| compound | symmetry | case | measured | method | remark | calculated E<sub>g</sub> [eV] |
|---|---|---|---|---|---|---|
| Cd<sub>3</sub>ZnSe<sub>4</sub> | #215 | fixed Cd<sub>3</sub>ZnS<sub>4</sub> cell | - | DD-r²SCANH | - | 2.34 |
| TiNbC | #156 | 25% unlike-species pairs, P3m1 ordering | - | hybrid DFT (HSE06) | - | 0.00 |
| Pt2Ga2Sn | P-3m1 | - | - | hybrid DFT (HSE06) | - | 0.00 |
| cubic TiS<sub>2</sub> | - | uniaxial strain ε = -1.6% along [001] | TiS2 (P-3m1): band gap 0.3 eV (give or take 0.1, an indirect gap, at an unstated temperature, by angle-resolved photoemission, on a nearly stoichiometric sample) | hybrid DFT (HSE06) | - | 0.20 |
| CsPb<sub>2</sub>F<sub>5</sub> | #139 | - | - | hybrid DFT (HSE06) | - | 4.82 |
| BaZnCd<sub>6</sub> | #123 | +1% (110) biaxial strain | - | DFT (PBEsol) | - | 0.00 |
| AgInS<sub>2</sub> | #40 | - | AgInS2 (chalcopyrite, I-42d): band gap 1.9 eV (direct, at unspecified low temperature, electroreflectance) | DFT (r2SCAN) | - | 0.00 |
| Hf<sub>3</sub>S<sub>2</sub>Se<sub>2</sub>Te<sub>2</sub> | #156 | shear strain of +5.4% between the [1-100] and [0001] directions | - | r²SCAN+D3(BJ) | - | 0.00 |
| HfRuGe | #62 | (100) in-plane biaxial strain of +1%, no out-of-plane cell relaxation | - | hybrid DFT (HSE06) | - | 0.00 |
| NiCo3Ag3Cu | P-4m2 | - | - | PBEsol+DMFT | - | 0.00 |
| SrAg<sub>2</sub>SiS<sub>3</sub>Se | #1 | - | - | HSE12 | - | 1.88 |
| ScBi<sub>3</sub>Sb<sub>2</sub>S<sub>9</sub> | #156 | - | - | vdW-DF2 | - | 0.62 |
| LaIrInGa4 | P4/mmm | - | - | DFT (r2SCAN) | - | 0.00 |
| Sc4Mn2Fe2Si3Ge | Pm | -3% biaxial strain in the (010) plane | - | hybrid DFT (HSE06) | - | 0.00 |
| C11b MoGe<sub>2</sub> | - | uniaxial strain ε = +3% along [100] | unstrained MoGe2 (phase not stated): band gap 0 eV (metallic, no gap) | TASK | - | 0.00 |
| MgB2O4 | I4/m | - | - | PBEsol+D3(BJ) | - | 4.70 |
| CrRu2Ir6 | C2/m | +1.6% biaxial strain in the (001) plane | - | hybrid DFT (HSE06) | - | 0.00 |
| Sr<sub>2</sub>CdBi<sub>2</sub> | #36 | - | - | DFT (LDA) | doubtful: the gap is so narrow that the bands may be crossed or inverted | 0.04 |
| Ba<sub>2</sub>BiBr | #166 | -1% (0001) biaxial strain | - | DD-RSH-CAM | - | 1.55 |
| Li<sub>2</sub>HgSiSe<sub>4</sub> | #5 | - | - | hybrid DFT (HSE06) | - | 2.93 |
| TiSiSe | #129 | - | - | DFT (LDA) | - | 0.00 |
| RhSbS | Pmn21 | -0.75% uniaxial strain along [100] | - | MS-PBEl | doubtful: the gap is so narrow that the bands may be crossed or inverted | 0.07 |
| Hf<sub>3</sub>W | #71 | - | - | WC | - | 0.00 |
| ZrVGe | I4/mmm | - | - | PBEsol+DMFT | - | 0.00 |